Calculated properties

At the LAK level, cubic SnBaO3 (space group Pm-3m, cubic) shows a Poisson's ratio (Hill) of 0.236, a longitudinal wave velocity of the polycrystalline aggregate of 6.472 km/s, a transverse sound velocity vt of the polycrystalline aggregate of 3.806 km/s and a Debye temperature derived from elastic moduli of 516.5 K. Experiment gives it a Poisson's ratio of 0.221 (polycrystal, 95% dense, ultrasonic pulse-echo), a longitudinal speed of sound of 6150 m/s (cubic perovskite), a transverse speed of sound of 3814 m/s (cubic, ceramic, about 95% dense, ultrasonic pulse-echo) and a Debye temperature of 497 K (cubic, single crystal, calorimetric).
According to PBEsol, NaCl-type BaTe has a Poisson's ratio (Hill) of 0.264, a longitudinal wave velocity of the polycrystalline aggregate of 3.276 km/s, a transverse sound velocity vt of the polycrystalline aggregate of 1.857 km/s and a Debye temperature derived from elastic moduli of 176.9 K.
At the rev-vdW-DF2 level, rock-salt InN shows a Poisson's ratio (Hill) of 0.246, a longitudinal wave velocity of the polycrystalline aggregate of 5.982 km/s, a transverse sound velocity vt of the polycrystalline aggregate of 3.470 km/s and a Debye temperature derived from elastic moduli of 486.4 K. Measurements on InN (P63mc) find a Debye temperature of 660 K (calorimetric, fit over narrow temperature range, heat capacity Debye fit).
At the PBE level, Ru3Sb (space group Pm-3m, cubic) (fixed Ni3Sb cell) shows a Poisson's ratio (Hill) of 0.368, a longitudinal wave velocity of the polycrystalline aggregate of 6.911 km/s, a transverse sound velocity vt of the polycrystalline aggregate of 3.163 km/s and a Debye temperature derived from elastic moduli of 447.2 K.
At the PBE+U level, ZrSnO3 (space group Pm-3m, cubic) shows a Poisson's ratio (Hill) of 0.298, a longitudinal wave velocity of the polycrystalline aggregate of 6.580 km/s, a transverse sound velocity vt of the polycrystalline aggregate of 3.528 km/s and a Debye temperature derived from elastic moduli of 480.7 K.
At the PBE level, AlLa3C (space group Pm-3m, cubic) shows a Poisson's ratio (Hill) of 0.243, a longitudinal wave velocity of the polycrystalline aggregate of 4.373 km/s, a transverse sound velocity vt of the polycrystalline aggregate of 2.549 km/s and a Debye temperature derived from elastic moduli of 276.6 K.
According to PBEsol, CaKF3 fluoroperovskite (space group Pm-3m, cubic) has a Poisson's ratio (Hill) of 0.284, a longitudinal wave velocity of the polycrystalline aggregate of 5.807 km/s, a transverse sound velocity vt of the polycrystalline aggregate of 3.187 km/s and a Debye temperature derived from elastic moduli of 409.9 K.
According to r2SCAN, GaSb has a Poisson's ratio (Hill) of 0.246, an empirically estimated Vickers hardness of 4.811 GPa, a longitudinal wave velocity of the polycrystalline aggregate of 4.145 km/s, a transverse sound velocity vt of the polycrystalline aggregate of 2.405 km/s and a Debye temperature derived from elastic moduli of 259.0 K. Measurements on it find a Poisson's ratio of 0.248 (isotropic average of measured elastic constants), a hardness of 450 kgf/mm² (zincblende), a longitudinal speed of sound of 4.26 km/s (298 K), a transverse speed of sound of 2.52 km/s and a Debye temperature of 265 K (bulk value).
According to PW91, InP has a Poisson's ratio (Hill) of 0.278, an empirically estimated Vickers hardness of 4.808 GPa, a longitudinal wave velocity of the polycrystalline aggregate of 4.734 km/s, a transverse sound velocity vt of the polycrystalline aggregate of 2.627 km/s and a Debye temperature derived from elastic moduli of 293.2 K. Measurements on InP (F-43m) find a Poisson's ratio of 0.36, a Vickers hardness of 435 kgf/mm² (sphalerite, square pyramid, H50 load), a longitudinal speed of sound of 5.13 km/s, a transverse speed of sound of 3.1 km/s and a Debye temperature of 321 K.
At the PBE level, cubic HfPbO3 (space group Pm-3m, cubic) shows a Poisson's ratio (Hill) of 0.279, a longitudinal wave velocity of the polycrystalline aggregate of 5.312 km/s, a transverse sound velocity vt of the polycrystalline aggregate of 2.942 km/s and a Debye temperature derived from elastic moduli of 400.3 K.
At the PBE level, Si shows a Poisson's ratio (Hill) of 0.215, an empirically estimated Vickers hardness of 9.464 GPa, a longitudinal wave velocity of the polycrystalline aggregate of 8.695 km/s, a transverse sound velocity vt of the polycrystalline aggregate of 5.242 km/s and a Debye temperature derived from elastic moduli of 631.1 K. Experimentally, it has a Poisson's ratio of 0.28 (298 K), a Vickers hardness of 12 GPa, a longitudinal speed of sound of 8.47 km/s, a transverse speed of sound of 5.32 km/s (298 K, quasi-isotropic) and a Debye temperature of 647 K (diamond, 0 K).
According to PBE, Ge7C (space group P-43m) has a Poisson's ratio (Hill) of 0.224, an empirically estimated Vickers hardness of 7.271 GPa, a longitudinal wave velocity of the polycrystalline aggregate of 5.103 km/s, a transverse sound velocity vt of the polycrystalline aggregate of 3.045 km/s and a Debye temperature derived from elastic moduli of 364.9 K.